Computed values

| Crystal | Symmetry | Method | Calculated VBM–CBM gap [eV] | lab value |
|---|---|---|---|---|
| BiSCl | #156 | r2SCAN+rVV10 | 1.91 | BiSCl (Pnma): band gap = 1.89 eV (experimental value quoted from Springer Materials) |
| Cs2NaAsO4 | P21/m | evGW0 | 7.32 | - |
| LiLuC2N4 | #12 | r²SCAN | 3.51 | - |
| AuAgCl4 | #15 | r2SCAN+D4 | 0.97 | - |